Lu3Au5 (P-62m) by optB88-vdW -> average DOS within approximately ±0.4 eV of the Fermi level 0.522 states/eV per atom
Bi2AsTe (R-3m), neutral bismuth vacancy, 32-atom cell by DFT (PBEsol) -> average DOS within approximately ±0.4 eV of the Fermi level 0.446 states/eV per atom
TeSe2 (C2/m), sheet, 1 layer by r²SCAN+D3(BJ) -> calculated min. direct gap 2.064 eV
Y4AlCl5 (C2/m) by DFT (r2SCAN) -> a-axis length 17.82 angstrom, unit cell dimension b 3.841 angstrom, c lattice constant 8.314 angstrom, calculated density 3.358 g/cm^3, mean nearest-neighbour distance 2.771 angstrom, conventional unit-cell parameter β 103.2 degrees
(110) HfTi3Ga2 surface (Pmc21), 9.5 Å film by DFT (PBEsol) -> calculated bandgap energy 0.0 eV
InGa4Al3As8 (Pm), cadmium atom occupying a gallium lattice site (site 4 of 4), 1 in 16 by hybrid DFT (HSE06) (remark: doubtful: it includes the strain energy of another functional's geometry) -> substitution energy E_sub 1.5 eV
tetragonal BaWO4, gadolinium atom occupying a barium lattice site, 12.5% Gd by DFT (r2SCAN) (remark: doubtful) -> total spin magnetic moment of the cell 7.995 μB
LiAlO2 (I41/amd), mercury atom occupying an aluminum lattice site, 1 in 10 by mBJ -> total spin magnetic moment of the cell 1 μB, maximum local spin moment 0.247 μB
Ge5Si7C4 (P1), neutral Ge vacancy (site 1 of 5), 32-atom cell, from the pure elements by hybrid DFT (HSE06) (remark: doubtful: it includes the strain energy of another functional's geometry) -> formation energy E_f 0.9 eV
FeZnSnO4 (Imma) by DFT (r2SCAN) -> average DOS within approximately ±0.4 eV of the Fermi level 0.170 states/eV per atom, spin polarization around the Fermi energy -89.63 %, maximum local spin moment 3.595 μB
(10-10) TaAs surface (P63/mmc), 17.3 Å film by hybrid DFT (HSE06) -> average DOS within approximately ±0.2 eV of the Fermi level 0.438 states/eV per atom
(11-20) YScCSe surface (P63mc), 5.4 Å film by DFT (PBEsol) -> ionisation energy 3.7 eV
(110) HfZr2Cu surface (P4/mmm), 8.9 Å film by mBEEF (remark: doubtful: it includes the strain energy of another functional's geometry) -> surface formation energy 1.7 J/m^2
Ti (R-3m) by PET-OMat-S (machine-learned potential) -> V/N 17 Å^3/atom; vs experimental value: Ti (P63/mmc): volume 17.66 Å³/atom (diffraction)
Ga2Se3 (C2/m), lead atom occupying a gallium lattice site (4-fold site), 1 in 12 by mBEEF -> calculated maximum bandgap in the neighbourhood of the Fermi energy 1.565 eV, calculated occupied-unoccupied gap 0.000 eV; vs experimental value: undoped Ga2Se3 (phase not stated): band gap 1.9 eV
(11-20) Al5PAsSb3 surface (R3m), 8.4 Å film by DFT-LDA -> ionisation energy 5.1 eV
YGa4 (Imma) by DFT (PBEsol) (remark: doubtful) -> average DOS within approximately ±0.2 eV of the Fermi level 0.304 states/eV per atom
Au12AgZn3 (P4/mmm), neutral Au vacancy (site 2 of 5), 32-atom cell, from the pure elements by DFT (r2SCAN) -> formation energy E_f 0.4 eV
Pt2S3Se, chlorine atom occupying a sulfur lattice site (site 3 of 3) in a sheet, 1 in 18 by r²SCAN+D3(BJ) (remark: doubtful) -> workfunction 5.0 eV
Pd6SnTe2 (Cm), gallium atom occupying a tin lattice site, 1 in 4 by DFT (r2SCAN) -> average DOS within approximately ±0.4 eV of the Fermi level 0.414 states/eV per atom
Na2ZrCl6 (R-3) by HSE06+D3(BJ) -> calculated min. direct gap 4.953 eV, harmonic mean of the directional hole effective masses 1.207 m_e
(100) YNiP2 surface (I-4m2), 3.8 Å film by hybrid DFT (HSE06) -> average DOS within approximately ±0.2 eV of the Fermi level 0.297 states/eV per atom
Zr2Rh25 (R-3m), far pair by TM (remark: doubtful: it includes the strain energy of another functional's geometry) -> pairwise interaction energy ΔE_int (positive = repulsive) 0.136 eV
Sn6Te3SeS4 (P1) by DFT (r2SCAN) (remark: doubtful: it includes the strain energy of another functional's geometry) -> heat of formation -0.3 eV per atom
(010) Co2V2O7 surface (C2/m), 8.5 Å film by hybrid DFT (HSE06) -> maximum local spin moment 2.678 μB
Pt2CuIn (I4/mmm), neutral Cu vacancy, 32-atom cell by DFT (PBEsol) -> average DOS within approximately ±0.4 eV of the Fermi level 0.322 states/eV per atom
(11-20) CsLiZrF6 surface (P312), 5.5 Å film by DFT-LDA (remark: doubtful: it includes the strain energy of another functional's geometry) -> surface formation energy 0.3 J/m^2
(110) BaCaAu2 surface (P4/mmm), 8.0 Å film by DFT (PBEsol) -> average DOS within approximately ±0.2 eV of the Fermi level 0.689 states/eV per atom
(010) V3Se4 surface (C2/m), 8.3 Å film by DFT (PBEsol) (remark: not the ground state; doubtful) -> surface formation energy 1.0 J/m^2
Cu3Zn (I4/mmm), nickel atom occupying a copper lattice site (site 2 of 2), 1 in 24 by hybrid DFT (HSE06) -> substitution energy E_sub 0.0 eV
(100) Nb8Sn surface (I4/mmm), 9.8 Å film by WC -> average DOS within approximately ±0.2 eV of the Fermi level 1.226 states/eV per atom
SrV2O5 (Pmmn), chromium atom occupying a vanadium lattice site, 1 in 8 by DFT (PBEsol) (remark: doubtful: it relaxed to a cell whose proportions differ from the given one's by over 8%) -> substitution energy E_sub 1.8 eV